Calculated properties

evGW0 from r2SCAN gives Y(OH)F$_{2}$·H$_{2}$O in Pnma a smallest direct gap from eigenvalue self-consistent GW0 of 10.20 eV.
DFT-r2SCAN gives HfNiGe in Pnma a shear modulus of 94.5 GPa and a Young's modulus of 240 GPa.
DFT-r2SCAN gives KNiSb in Pnma a magnetic moment of 0.00 Bohr magnetons per atom.
DFT-r2SCAN predicts that RbGeBr$_{3}$ in R3m has a r2SCAN electronic dielectric constant of 5.54.
r2SCAN+rVV10 gives CsCo$_{2}$Te$_{2}$ in I4/mmm (spin polarisation off) a ρ$_{calc}$ of 6.79 g/cm3, an atomization energy per atom of 3.39 eV per atom and an electronic DOS g(E$_{F}$) of 0.916 per eV per atom.
DFT-r2SCAN predicts that TlSrIO6 in P6322 has a formation enthalpy of -1.20 eV per atom.
r2SCAN+rVV10 predicts that Tl2PdI5Cl in Pc has a volume of 33.8 Å^3/atom.
DFT-HSE06 predicts that KHg5Cl11 in C2/m has a calculated minimum direct band gap of 4.23 eV.
HSEsol gives Ba$_{3}$LaAs$_{3}$ in R3c a calculated band gap of 1.35 eV.
DFT-r2SCAN predicts that Pd$_{4}$Pt$_{8}$Te$_{5}$ in I4/mmm has a formation enthalpy of -0.11 eV per atom.
DFT-HSE06 gives Li2ZnH4 in Fd-3m a calculated band gap of 3.88 eV.
DFT-r2SCAN predicts that Rb2CuO2 in I4/mmm has a ρ$_{calc}$ of 3.92 g/cm3, a formation energy ΔE$_{cp}$ relative to the most competing phases of 44 meV/atom and an atomization energy per atom of 3.33 eV per atom.
DFT-HSE06 predicts that NaLi$_{2}$Zn$_{3}$P$_{3}$ in R3m has a calculated band gap of 1.87 eV.
DFT-r2SCAN gives Mn$_{2}$VF$_{6}$ in C2/m a calculated minimum direct band gap of 1.53 eV.
the learned potential PET-MAD, at its own relaxed structure and not DFT's predicts that BeNb$_{2}$O$_{4}$ in P2 has a volume of the structure optimised with an ML potential alone of 10.12 Å^3/atom, a formation energy (MLIP relaxation, no DFT) of -2.501 eV per atom and a distance to the convex hull for the structure optimised solely with a machine-learnt potential of 179 meV/atom.
DFT-HSE06 gives Zn(IO$_{3}$)$_{2}$ in P2$_{1}$ a calculated minimum direct band gap of 4.69 eV and a calculated band gap with SOC of 4.58 eV. When Zn(IO3)2 (P21) is measured, the band gap is 3.9 eV (powder, optical absorption edge).